Computed values

Formula	Space group	System	Functional	Remark	Result	experimental value
inverse spinel dizinc stannate	No. 74	-	r²SCAN+rVV10	-	bulk modulus 168 GPa	Zn2SnO4 (inverse cubic spinel, Fd-3m): bulk modulus 150 GPa (300 K, high-pressure synchrotron powder XRD)
orthorhombic MgFeIr	No. 63	-	r2SCAN	-	formation energy -0.25 eV/atom	-
orthorhombic Pd3B(010) slab	No. 62	-	r2SCAN	-	adsorption energy of whole H2O in r2SCAN -0.60 eV	-
tetragonal ZrRh2Cu	No. 123	-	r2SCAN	-	shear modulus 86 GPa; Young's modulus 227 GPa	-
rhombohedral MgHgO2	No. 166	-	r²SCANh	-	calculated band gap 3.13 eV	-
monoclinic ZnAuB4C16N16	No. 12	-	HSE06	-	calculated least direct gap 2.94 eV	-
monoclinic AgSbTe(101) slab	No. 12	-	r²SCAN+rVV10	perhaps lowered by a distortion	surface energy 0.36 J/m2	-
orthorhombic LuInO3	No. 73	-	r²SCAN+rVV10	-	formation energy -2.88 eV/atom	-
SrGa2O4	P6322	-	r²SCAN+rVV10	-	calculated band gap 3.20 eV	SrGa2O4 (phase not stated): optical gap 4.7 eV (optical absorption)
Zn5SeS4	I-4m2	neutral Zn vacancy	r2SCAN	-	change of the net moment by a vacancy 0.00 μB	-
Sn3GeO8	Immm	interstitial Se	r²SCAN, against HSE06's band edges	-	defect's deepest level, from the nearer band edge 1.13 eV	-
tetragonal ScRhAl5	No. 123	Be_i	r2SCAN	-	binding energy of one added Be atom -1.11 eV; volume that one added Be atom takes up 0.6 Å³; change of the cell's net moment with one Be atom added 0.00 μB	-
rhombohedral HgGa2Te2	No. 166	-	r²SCAN with spin-orbit coupling	-	spin splitting at the valence edge in r2SCAN 0.000 meV; linear coefficient of the valence edge's spin splitting in r2SCAN 0.00 eV Å; share of Rashba's pattern in the valence edge's spins in r2SCAN 0.00 %; spin splitting at the conduction edge in r2SCAN 0.000 meV; linear coefficient of the conduction edge's spin splitting in r2SCAN 0.00 eV Å	-
spinel Ho2CdS4	-	-	r2SCAN	-	density 5.40 g/cm³; energy above competing phases -8 meV/atom	density 5.28 g/cm³ (spinel, directly measured density)
Zr5As2Te4	R-3m	(0001) surface	r²SCAN+D4	-	surface energy 0.14 J/m2	-
Ti3GaC2 MAX phase	-	N_i	r2SCAN	-	binding energy of one added N atom 0.34 eV; volume that one added N atom takes up 2.8 Å³; change of the cell's net moment with one N atom added 0.00 μB	-
YRuB2	Pnma	-	r2SCAN	-	elongation of the equilibrium shape 1.09; flatness of the equilibrium shape 1.081; share of the equilibrium shape on its main form of face 25 %; mean surface energy of the equilibrium shape 1.99 J/m²; formation energy of a 5 nm particle -0.454 eV per atom; sphericity of the equilibrium shape 0.95	-
CdAlAsSe	Pca21	-	HSE06+D3	-	calculated band gap 2.26 eV	-
TaS	P-6m2	-	r²SCAN+rVV10	-	calculated band gap 0.00 eV	-
monoclinic Al5As3Se3	No. 8	-	r2SCAN	-	formation energy -0.78 eV/atom	-
Y4C7	P21/c	interstitial B	r2SCAN	may include the filling of a band	binding energy of one added B atom -1.31 eV	-
orthorhombic Lu3Ge4(114) slab	No. 63	-	r2SCAN	-	work function 3.83 eV	-
trigonal yttrium(III) fluoride (YF3)	No. 165	-	HSE06	-	calculated least direct gap 10.02 eV	-
trigonal Co2PdTe6(0001) slab	No. 162	-	RPA, on RPBE's structures	-	adsorption energy of H in the RPA 0.64 eV	-